Q: What does PET-OMat-S (machine-learned potential) give for Ca2NiZn2 (Immm, #71) (remark: without LO-TO splitting)?
A: The highest-frequency Γ mode without LO–TO splitting is 209 1/cm.

Q: What does r2SCAN-L give for CuO (P4_2/mmc, #131) (+2.25% isotropic strain within the (110) plane)?
A: The atomic volume is 11.0 A^3/atom.
Experimentally, unstrained CuO (C2/c) has a volume of 10.13 Å³/atom (diffraction).